Calculated properties

| formula | symmetry | case | experiment | functional | remark | result |
|---|---|---|---|---|---|---|
| Hf2 In1 N5 Sc2 | R-3m | uniaxially strained by -2% along [11-20] | - | DFT-PBE | - | unit-cell parameter c 43.54 Å; mass per unit volume 8.088 g/cc; avg. NN distance rNN 2.255 Å; shortest Sc–neighbor distance in the first coordination shell 2.251 Å; first-shell Sc bond distance (max.) 2.293 Å; ⟨ε⊥⟩ 0.417 % |
| Bi2 Ca1 Pb1 | P4/mmm | uniaxially strained by +0.5% along [100] | - | DFT-r2SCAN | - | unit-cell parameter c 4.627 Å; mass per unit volume 8.989 g/cc; avg. NN distance rNN 3.455 Å; shortest Bi–neighbor distance in the first coordination shell 3.455 Å; first-shell Bi bond distance (max.) 3.644 Å; ⟨ε⊥⟩ -0.206 % |
| Hf1 O7 Sr3 Ti1 | I4mm | uniaxially strained by +2.4% along [100] | - | DFT-PBEsol | - | unit-cell parameter c 20.33 Å; mass per unit volume 5.998 g/cc; avg. NN distance rNN 2.123 Å; shortest Ti–neighbor distance in the first coordination shell 1.905 Å; first-shell Ti bond distance (max.) 2.052 Å; ⟨ε⊥⟩ -0.463 % |
| Cl2 Cu1 | P4/mmm | - | - | PBE+D3(BJ) | doubtful | unit-cell parameter c 3.733 Å |
| Ga1 In2 Sb3 | P3m1 | (10-10) in-plane biaxial strain of +1.5% | - | DFT-PBEsol | - | unit-cell parameter c 11.25 Å; mass per unit volume 5.533 g/cc; avg. NN distance rNN 2.748 Å; shortest Sb–neighbor distance in the first coordination shell 2.676 Å; first-shell Sb bond distance (max.) 2.850 Å; εzz (z normal to the (10-10) plane) -1.107 % |
| Nb1 O4 Os1 | Cmmm | uniaxially strained by +1% along [100] | - | DFT-r2SCAN | doubtful | unit-cell parameter c 2.856 Å |
| Yb2SO | P4/mmm | +2% biaxial strain in the (001) plane | - | DFT-PBE | - | unit-cell parameter c 5.247 Å; mass per unit volume 8.732 g/cc; εzz (z normal to the (001) plane) -0.480 % |
| In3GaN4 | P3m1 | +1.2% biaxial strain in the (10-10) plane | - | DFT-PBE | - | unit-cell parameter c 11.52 Å; mass per unit volume 6.401 g/cc; avg. NN distance rNN 2.105 Å; shortest N–neighbor distance in the first coordination shell 1.966 Å; first-shell N bond distance (max.) 2.221 Å; εzz (z normal to the (10-10) plane) -0.970 % |
| NiAs-type PtSn | P63/mmc | +2% uniaxial strain along [11-20] | unstrained PtSn (niggliite, P63/mmc): a = 4.111, c = 5.446 Å; unstrained PtSn (niggliite, nickeline group, P63/mmc): density = 13.18 g/cm³ | DFT-PBE | - | unit-cell parameter c 5.501 Å; mass per unit volume 12.43 g/cc; avg. NN distance rNN 2.767 Å; shortest Sn–neighbor distance in the first coordination shell 2.783 Å; first-shell Sn bond distance (max.) 2.788 Å; ⟨ε⊥⟩ -0.783 % |
| Cd1 Mg2 Te4 Zn1 | P-42m | uniaxially strained by +2% along [100] | - | DFT-PBEsol | - | unit-cell parameter c 6.318 Å; mass per unit volume 4.735 g/cc; avg. NN distance rNN 2.707 Å; shortest Te–neighbor distance in the first coordination shell 2.655 Å; first-shell Te bond distance (max.) 2.815 Å; ⟨ε⊥⟩ -0.784 % |
| Pb2FeNbO6 | P4/mmm | -0.5% biaxial strain in the (100) plane | unstrained PbNb0.5Fe0.5O3 (alloy, rhombohedral perovskite, R3m): density = 8.47 g/cm³ (ceramic, 298 K, X-ray density, X-ray diffraction) | DFT-PBE | - | unit-cell parameter c 8.162 Å; mass per unit volume 8.447 g/cc; avg. NN distance rNN 2.125 Å; shortest Pb–neighbor distance in the first coordination shell 2.670 Å; first-shell Pb bond distance (max.) 3.044 Å; εzz (z normal to the (100) plane) 0.345 % |
| Ag1 Cl6 Cs2 Sc1 | P4/mmm | (001) in-plane biaxial strain of +0.75% | - | DFT-PBEsol | doubtful | unit-cell parameter c 10.84 Å |
| Ir1 Pt1 | R-3m | - | - | DFT-r2SCAN | doubtful | unit-cell parameter c 13.38 Å |
| Hg1 S1 Se1 Zn1 | P3m1 | - | - | DFT-PBEsol | doubtful | unit-cell parameter c 20.39 Å |
| layered perovskite Sr2RuO4 | I4/mmm | (100) in-plane biaxial strain of +3% | unstrained Sr2RuO4 (I4/mmm): a = 3.873, c = 12.732 Å (diffraction); unstrained Sr2RuO4 (K2NiF4 type, I4/mmm): density = 5.911 g/cm³ | DFT-PBE | - | unit-cell parameter c 13.27 Å; mass per unit volume 5.621 g/cc; avg. NN distance rNN 2.163 Å; shortest O–neighbor distance in the first coordination shell 1.896 Å; first-shell O bond distance (max.) 2.130 Å; εzz (z normal to the (100) plane) -2.266 % |
| SbNbBi2Br2 | P-6m2 | - | - | PBE+D3(BJ) | doubtful | unit-cell parameter c 15.23 Å |
| Sr3CuFe2O6 | P4/mmm | +2.25% uniaxial strain along [100] | - | DFT-PBE | - | unit-cell parameter c 10.59 Å; mass per unit volume 5.314 g/cc; avg. NN distance rNN 2.130 Å; shortest Cu–neighbor distance in the first coordination shell 1.955 Å; first-shell Cu bond distance (max.) 2.016 Å; ⟨ε⊥⟩ -0.610 % |
| Bi1 Li1 Se3 | R-3c | - | - | DFT-PBEsol | doubtful | unit-cell parameter c 14.03 Å |
| B1 La1 N1 Ni1 | P4/nmm | (100) in-plane biaxial strain of +1.5% | unstrained B1 La1 N1 Ni1 (P4/nmm): a = 3.73, c = 7.64 Å (diffraction) | DFT-PBE | - | unit-cell parameter c 7.609 Å; mass per unit volume 6.942 g/cc; avg. NN distance rNN 1.907 Å; shortest La–neighbor distance in the first coordination shell 2.574 Å; first-shell La bond distance (max.) 3.118 Å; εzz (z normal to the (100) plane) -1.528 % |
| Co1 Cu1 Ti2 | P4/mmm | uniaxially strained by +1% along [100] | - | DFT-PBEsol | - | unit-cell parameter c 2.915 Å; mass per unit volume 6.809 g/cc; avg. NN distance rNN 2.578 Å; shortest Ti–neighbor distance in the first coordination shell 2.578 Å; first-shell Ti bond distance (max.) 2.594 Å; ⟨ε⊥⟩ -0.377 % |
| Cr1 Nb1 Se2 | P-6m2 | (10-10) in-plane biaxial strain of -2% | - | DFT-PBEsol | not the ground state | unit-cell parameter c 8.088 Å; mass per unit volume 6.361 g/cc; avg. NN distance rNN 2.429 Å; shortest Nb–neighbor distance in the first coordination shell 2.544 Å; first-shell Nb bond distance (max.) 2.560 Å; εzz (z normal to the (10-10) plane) 1.167 % |
| Ba1 Ge3 O9 Sn1 | P-6c2 | (10-10) in-plane biaxial strain of +2.4% | unstrained Ba1 Ge3 O9 Sn1 (P-6c2): a = 6.894, c = 10.233 Å (diffraction) | DFT-PBEsol | - | unit-cell parameter c 10.58 Å; mass per unit volume 4.671 g/cc; avg. NN distance rNN 1.851 Å; shortest Ba–neighbor distance in the first coordination shell 2.778 Å; first-shell Ba bond distance (max.) 2.847 Å; εzz (z normal to the (10-10) plane) -2.308 % |
| SrPbCl4 | R-3m | +1.5% uniaxial strain along [11-20] | - | DFT-PBE | - | unit-cell parameter c 24.20 Å; mass per unit volume 4.120 g/cc; avg. NN distance rNN 3.035 Å; shortest Cl–neighbor distance in the first coordination shell 3.031 Å; first-shell Cl bond distance (max.) 3.078 Å; ⟨ε⊥⟩ -0.554 % |
| As1 Nb1 | I41md | uniaxially strained by +3% along [100] | unstrained As1 Nb1 (I41md): a = 3.45, c = 11.671 Å (single crystal, 295 K, single-crystal X-ray diffraction); unstrained As1 Nb1 (tetragonal, I41md): density = 7.93 g/cm³ | DFT-PBEsol | - | unit-cell parameter c 11.49 Å; mass per unit volume 8.055 g/cc; avg. NN distance rNN 2.609 Å; shortest Nb–neighbor distance in the first coordination shell 2.598 Å; first-shell Nb bond distance (max.) 2.624 Å; ⟨ε⊥⟩ -1.029 % |